Simulation summary

Compound  Space group  Case  Method  Remark  Result  observed
GeSiC  No. 119  (001) in-plane biaxial strain of +1.5%  GGA-PBEsol  -  atomic volume 14.0 Å3/atom  -
Cs₂Mg₂KTlTe₄  No. 8  shear strain of +1.5% between the [100] and [010] directions  MACE-MPA-0 (machine-learned potential)  -  energy relative to the unstrained structure 0.328 meV atom⁻¹; shear stress 0.161 GPa  -
Ni₃Sb  No. 194  under an applied pressure of 20 GPa  PET-OMat-S (machine-learned potential)  -  atomic volume 11.7 Å3/atom  Ni3Sb (Pmmn) at ambient pressure: volume 13.02 Å³/atom (diffraction)
C₈H₁₈N₂O₄  No. 12  under an applied pressure of 1 GPa  GLLB-SC  doubtful  m_e* 2.52 m_0  -